ordered W₀.₅Mo₀.₅Ge₀.₅Si₁.₅ (space group #38) / PW91 (remark: doubtful: it includes the strain energy of another functional's geometry) / formation energy from the elements -0.2 eV/atom
Ge₃Br₂I₄ (space group #164), V_{Ge}[0] (next to 6 Br), 36 atoms per supercell / rev-vdW-DF2 / average displacement of first-nearest-neighbor atoms away from the defect site 0.064 Å / maximum displacement of a host atom from its unrelaxed position 0.169 Å
HfSiC2 (space group R3m), As substituting for C (next to 1 Hf and 3 Si), 1 in 14 / r2SCAN+rVV10 (remark: doubtful: it includes the strain energy of another functional's geometry) / substitution energy -0.3 eV
ordered TlGaTe₁.₅Se₀.₅ (space group #42) / PW91 (remark: doubtful: the gap is so narrow that the bands may be inverted) / hole conductivity effective mass (directional harmonic mean) 0.362 mₑ
TlCsClI (space group #99) / PET-OMat-S (machine-learned potential) / compression modulus 10 GPa
SnZrTe₄ (space group #10), free-standing 2D crystal, 1 monolayer / PBE+D3(BJ) / energy of cleavage 0.4 J m⁻²
Al₃GaB₂AsP₅ (space group #8) / WC / me* 0.31 mₑ
(010)-oriented SnGeSb₂Te₅ surface (space group #8), 6.1 Å slab / r2SCAN+rVV10 / ionization potential 4.5 eV
ordered Mo₀.₂₅W₀.₇₅Te₂ (space group #6), Br_{Te} (site 7 of 8), 6.25% Br-doped / r2SCAN+D3(BJ) / density of states within about 0.4 eV of the Fermi energy 0.245 states/eV per atom
ordered PbS₀.₅Se₀.₅ (space group #123) / DFT (PBEsol) (remark: doubtful: the gap is so narrow that the bands may be crossed or inverted) / theoretical smallest valence-to-conduction band gap at the same k-point 0.070 eV [experiment: PbS0.5Se0.5 (alloy, Fm-3m): band gap = 0.33 eV (300 K)]
ordered Sn₀.₅Ge₀.₅Se (space group #11), free-standing 2D crystal, layer count 2 / DFT-LDA / theoretical band-gap energy 0.7 eV
TiSnSe4 (space group P-3m1), Al substituting for Ti, under +1% of biaxial strain in the (0001) plane, 1 in 4 / PBE+D3(BJ) / a-axis lattice constant 3.717 Å / c-axis length 11.62 Å / mean distance between the dopant and its 6 nearest neighbours 2.577 Å / change in average atomic volume -1.137 %
Al2InN3 (space group Cmc21) / DFT (PBE) / compression modulus 168 GPa
(010)-oriented ordered Ga₀.₅Al₀.₅Sb surface (space group #8), 8.8 Å slab / DFT (PBE) / specific surface energy 0.5 J m⁻²
(112̄0)-oriented Ni₂ScLuSb₂ surface (space group #160), 4.3 Å slab / r2SCAN meta-GGA / theoretical band-gap energy 0.4 eV
orthorhombic InS, Cd_{In}, 6.25% Cd-doped / DFT (PBEsol) / a-axis lattice constant 4.206 Å / unit-cell parameter b 10.84 Å / c-axis length 3.939 Å / mean distance between the dopant and its 4 nearest neighbours 2.642 Å / change in average atomic volume -2.809 %
ordered CsI₀.₅Br₀.₅ (space group #123) / PBEsol+D3 / atomic volume 42 Å3/atom
(001)-oriented Al₃Ru₂ surface (space group #139), 7.1 Å slab / DFT-LDA (remark: doubtful: the k-mesh, or the interpolation on it, may be too coarse) / vacuum work function 3.5 eV
Al₆Co (space group #12) / DFT (PBE) / density of states within about 0.2 eV of the Fermi energy 0.439 states/eV per atom
Ta₂MgO₆ (space group #31), V_{Ta}[0], 36 atoms per supercell / r2SCAN meta-GGA / theoretical largest gap near EF 2.539 eV / theoretical ε(lowest unoccupied) − ε(highest occupied) 0.729 eV [experiment: Ta2MgO6 (P42/mnm): optical gap = 4.28 eV (at an unstated temperature, from the absorption edge in transmission, on a single crystal)]
AgNaGeS₃ (space group #4) / MACE-MPA-0 (machine-learned potential) (remark: doubtful: the cell and its end members may not have kept one structure) / mixing enthalpy with respect to Cmc21 Ag₂GeS₃ and Cmc21 Na₂GeS₃ 1.944 meV atom⁻¹
ordered Mg₀.₂₅Zn₀.₇₅O (space group #221) / DFT (PBEsol) / a-axis lattice constant 4.260 Å
(101̄0)-oriented CuBa surface (space group #194), 3.9 Å slab / DFT (PBE) / average nearest-neighbor distance 2.759 Å / slab thickness between the outermost nuclei 2.351 Å / minimum interatomic distance 2.492 Å
BiSb (space group P2/m) / DFT (PBEsol) / atomic volume 32 Å3/atom
(001)-oriented Mo₂Ti surface (space group #69), 19.7 Å slab / r2SCAN meta-GGA (remark: doubtful: it includes the strain energy of another functional's geometry) / specific surface energy 2.7 J m⁻²
SiSe₂ (space group #72), V_{Se}[0], 36 atoms per supercell / HSE06 hybrid DFT / theoretical largest gap near EF 2.391 eV / theoretical ε(lowest unoccupied) − ε(highest occupied) 2.391 eV [experiment: undoped SiSe2 (phase not stated): band gap = 2.4 eV]
W2GeSi3 (space group Amm2), (010) surface, 4.6 Å film / DFT (PBE) (remark: doubtful) / density of states within about 0.2 eV of the Fermi energy 0.782 states/eV per atom
(001)-oriented baddeleyite-type TiO₂ surface (space group #14), 9.9 Å slab / r2SCAN meta-GGA / electron affinity (EA) 4.9 eV [experiment: TiO2 (rutile, P42/mnm): electron affinity = 3.9 eV (approximate)]
MgCdZn2O4 (space group P3m1), neutral O vacancy (next to 1 Cd and 3 Zn), 32-atom cell, from the pure elements / revPBE (remark: doubtful: it includes the strain energy of another functional's geometry) / defect formation enthalpy ΔHf 3.3 eV
Al2InGa2P5 (space group Imm2) / GFN1-xTB (tight binding) / atomic volume 23 Å3/atom
In3GaSe2S2 (space group R3m), Bi substituting for Se (site 1 of 2), 1 in 8 / DFT-LDA (remark: doubtful: the moment doesn't fit the electron count, so bands are partly filled on this k-mesh) / theoretical ε(lowest unoccupied) − ε(highest occupied) 0.000 eV
(001)-oriented orthorhombic FeTe₂ surface, 9.6 Å slab / SevenNet-0 (machine-learned potential) / specific surface energy 0.9 J m⁻²